Compound & Space group & Case & Method & Result & experiment \\
\hline
InGaO3 & Cm & +2.4% biaxial strain in the (001) plane & DFT (PBEsol) & lattice constant a 12.82 Å; lattice constant b 3.307 Å; lattice constant c 5.998 Å; density 6.193 g/cm³; mean distance to the nearest neighbour 1.947 Å; shortest distance from In to its first shell of neighbours 2.004 Å & - \\
LaAsO$_3$ & P2$_1$/m, #11 & - & DFT (PBE) & lattice constant a 4.454 Å; lattice constant b 5.389 Å; lattice constant c 6.283 Å; density 5.995 g/cm³; mean distance to the nearest neighbour 1.948 Å; β of the conventional cell 105.9 ° & a = 4.429, b = 5.314, c = 6.228 Å (single crystal, on the paper's own axes) \\
Tl$_2$Ga$_2$SeTe$_3$ & Fmm2, #42 & under biaxial strain of +1% in the (100) plane & DFT (PBEsol) & lattice constant a 6.629 Å; lattice constant b 11.72 Å; lattice constant c 11.88 Å; density 7.268 g/cm³; mean distance to the nearest neighbour 2.745 Å; shortest distance from Se to its first shell of neighbours 2.455 Å & - \\
Hg$_4$S$_2$SeTe & P3m1, #156 & P3m1 ordering, 20% unlike pairs & DFT (PBE) & lattice constant a 4.403 Å; lattice constant c 14.46 Å; density 7.340 g/cm³; mean distance to the nearest neighbour 2.657 Å & - \\
Ti6AlSiC4 & P-6m2 & +3% biaxial strain in the (0001) plane & DFT (PBEsol) & lattice constant a 3.139 Å; lattice constant c 17.74 Å; density 4.284 g/cm³; mean distance to the nearest neighbour 2.229 Å; shortest distance from Si to its first shell of neighbours 2.696 Å; longest distance from Si to its first shell of neighbours 2.696 Å & unstrained Ti3Si0.5Al0.5C2 (alloy, P63/mmc): density = 4.35 g/cm³ (polycrystal, 298 K) \\
AgBi$_2$ intermetallic & Cmcm, #63 & - & DFT (PBEsol) & lattice constant a 7.477 Å; lattice constant b 10.09 Å; lattice constant c 4.410 Å; density 10.50 g/cm³; mean distance to the nearest neighbour 3.038 Å; shortest distance from Bi to its first shell of neighbours 3.064 Å & - \\
trigonal Te & P3121 & - & DFT (PBEsol) & lattice constant a 4.297 Å; lattice constant c 5.950 Å; density 6.681 g/cm³; mean distance to the nearest neighbour 2.904 Å; shortest distance from Te to its first shell of neighbours 2.904 Å; longest distance from Te to its first shell of neighbours 2.904 Å & a = 4.45 Å (hex), density = 6.2 g/cm³ (A8, 293 K) \\
HfSn3O8 & C2/m & +2.4% biaxial strain in the (001) plane & DFT (PBEsol) & lattice constant a 9.795 Å; lattice constant b 6.585 Å; lattice constant c 4.637 Å; density 7.358 g/cm³; mean distance to the nearest neighbour 2.068 Å; shortest distance from Hf to its first shell of neighbours 2.081 Å & - \\
yttrium indium aluminum nitride Y$_2$In$_2$AlN$_5$ & Imm2, #44 & at 6 GPa & DFT (PBE) & lattice constant a 3.269 Å; lattice constant b 4.733 Å; lattice constant c 16.18 Å; density 6.692 g/cm³; mean distance to the nearest neighbour 2.249 Å; shortest distance from In to its first shell of neighbours 2.239 Å & - \\
zirconium tin sulfide ZrSn$_3$S$_8$ & - & 2D sheet & DFT (PBE) & lattice constant a 3.685 Å; lattice constant b 12.86 Å; mean distance to the nearest neighbour 2.581 Å; height between the outermost atoms 3.008 Å; shortest distance from Zr to its first shell of neighbours 2.571 Å; longest distance from Zr to its first shell of neighbours 2.624 Å & - \\
TiNb$_2$CN$_2$ & I4mm, #107 & uniaxially strained by +1.6% along [001] & DFT (PBE) & lattice constant a 3.103 Å; lattice constant c 13.38 Å; density 7.059 g/cm³; mean distance to the nearest neighbour 2.159 Å; shortest distance from Nb to its first shell of neighbours 2.195 Å; longest distance from Nb to its first shell of neighbours 2.301 Å & - \\
cubic perovskite PbMoO3 & Pm-3m & at 2 GPa & DFT (PBEsol) & lattice constant a 3.962 Å; density 9.374 g/cm³; mean distance to the nearest neighbour 2.145 Å; shortest distance from O to its first shell of neighbours 1.981 Å; longest distance from O to its first shell of neighbours 1.981 Å; change in volume -0.938 % & PbMoO3 (Pm-3m) at ambient pressure: a = 3.999 Å (neutron powder diffraction at room temperature) \\
MgZn5S4Te2 & P3m1 & +3% biaxial strain in the (0001) plane & DFT (PBEsol) & lattice constant a 4.089 Å; lattice constant c 19.52 Å; density 4.317 g/cm³; mean distance to the nearest neighbour 2.408 Å; shortest distance from Te to its first shell of neighbours 2.580 Å; longest distance from Te to its first shell of neighbours 2.776 Å & - \\
Tl2Ba2CuO6 & I4/mmm & -1.5% uniaxial strain along [001] & DFT (PBEsol) & lattice constant a 3.851 Å; lattice constant c 23.12 Å; density 8.165 g/cm³; mean distance to the nearest neighbour 2.114 Å; shortest distance from Cu to its first shell of neighbours 1.926 Å; longest distance from Cu to its first shell of neighbours 1.926 Å & unstrained Tl2Ba2CuO6 (I4/mmm): a = 3.866, b = 3.866, c = 23.239 Å, density = 8.06 g/cm³ \\
Sb$_4$S$_3$Te$_3$ & C2/m, #12 & - & PBE+D3(BJ) & lattice constant a 20.14 Å; lattice constant b 4.073 Å; lattice constant c 6.904 Å; density 5.682 g/cm³; mean distance to the nearest neighbour 2.770 Å; β of the conventional cell 94.52 ° & - \\
Ag$_5$PS$_4$Cl$_2$ & Amm2, #38 & - & DFT (PBEsol) & lattice constant a 7.306 Å; lattice constant b 11.11 Å; lattice constant c 6.069 Å; density 5.189 g/cm³; mean distance to the nearest neighbour 2.321 Å; shortest distance from P to its first shell of neighbours 2.076 Å & a = 7.44, b = 11.17, c = 6.3 Å (single crystal, 296 K, single-crystal X-ray diffraction, on the paper's own axes) \\
Ru$_7$Ni$_3$ intermetallic & Amm2, #38 & under biaxial strain of +0.8% in the (100) plane & DFT (PBE) & lattice constant a 4.229 Å; lattice constant b 2.712 Å; lattice constant c 22.92 Å; density 11.16 g/cm³; mean distance to the nearest neighbour 2.593 Å; shortest distance from Ni to its first shell of neighbours 2.532 Å & - \\
lanthanum yttrium cobalt phosphide LaYCo$_4$P$_4$ & C2/m, #12 & under biaxial strain of +1% in the (001) plane & DFT (PBE) & lattice constant a 10.52 Å; lattice constant b 3.939 Å; lattice constant c 7.773 Å; density 6.532 g/cm³; mean distance to the nearest neighbour 2.397 Å; shortest distance from Co to its first shell of neighbours 2.215 Å & - \\
K2Sn2O3 & I213 & +0.8% biaxial strain in the (111) plane & DFT (PBEsol) & lattice constant a 8.350 Å; density 4.149 g/cm³; mean distance to the nearest neighbour 2.286 Å; shortest distance from K to its first shell of neighbours 2.827 Å; longest distance from K to its first shell of neighbours 2.985 Å; strain normal to the (111) plane -0.381 % & unstrained K2Sn2O3 (rhombohedral, R-3m): density = 3.98 g/cm³ \\
HfTi5N6 & C2/m & +1.6% uniaxial strain along [100] & DFT (PBEsol) & lattice constant a 9.687 Å; lattice constant b 4.253 Å; lattice constant c 6.016 Å; density 7.093 g/cm³; mean distance to the nearest neighbour 2.095 Å; shortest distance from N to its first shell of neighbours 2.065 Å & - \\
TaNbRu$_5$Co intermetallic & Immm, #71 & uniaxially strained by +3% along [100] & DFT (PBE) & lattice constant a 5.624 Å; lattice constant b 5.470 Å; lattice constant c 7.572 Å; density 11.95 g/cm³; mean distance to the nearest neighbour 2.726 Å; shortest distance from Ta to its first shell of neighbours 2.726 Å & - \\
osmium silver sulfide OsAgS$_3$ & R3c, #161 & under biaxial strain of -1% in the (0001) plane & DFT (PBE) & lattice constant a 6.230 Å; lattice constant c 16.20 Å; density 7.215 g/cm³; mean distance to the nearest neighbour 2.342 Å; shortest distance from Ag to its first shell of neighbours 2.500 Å; longest distance from Ag to its first shell of neighbours 2.589 Å & - \\
Al$_4$Te$_2$SeS & P3m1, #156 & at 2 GPa & PBE+D3(BJ) & lattice constant a 3.812 Å; lattice constant c 15.93 Å; density 3.927 g/cm³; mean distance to the nearest neighbour 2.494 Å; shortest distance from Te to its first shell of neighbours 2.602 Å; longest distance from Te to its first shell of neighbours 2.603 Å & - \\
neodymium nickel silicide Nd$_2$Ni$_3$Si$_2$ & P2$_1$/c, #14 & - & DFT (PBE) & lattice constant a 6.789 Å; lattice constant b 6.167 Å; lattice constant c 12.02 Å; β of the conventional cell 90.70 ° & - \\